- AuCuBr2 (R3m), at 1.5 GPa: SevenNet-0 (machine-learned potential) V/N 24.9 Å3/atom
- RhCo (P-6m2, no. 187), +2% biaxial strain in the (0001) plane: rev-vdW-DF2 V/N 12.9 Å3/atom
- InCu₂Sb (P-6m2, no. 187): PBE V/N 19.4 Å3/atom
- ordered In₀.₅Ga₀.₅P₀.₅As₀.₅ (P3m1, no. 156), +1.5% uniaxial strain along [0001]: PBEsol V/N 24.2 Å3/atom
- fluorite HfH₂ (Fm-3m, no. 225): PBE V/N 8.8 Å3/atom; vs measured: HfH2 (I4/mmm): volume = 8.79 Å³/atom (diffraction)
- W3MoO12 (Pmm2): PBEsol V/N 13.9 Å3/atom
- YLu3Ni4Sb4 (P-43m), at 3 GPa: r2SCAN+rVV10 V/N 19.6 Å3/atom
- ZrTa₆C₇ (R-3m, no. 166), at 4 GPa: PBEsol V/N 11.0 Å3/atom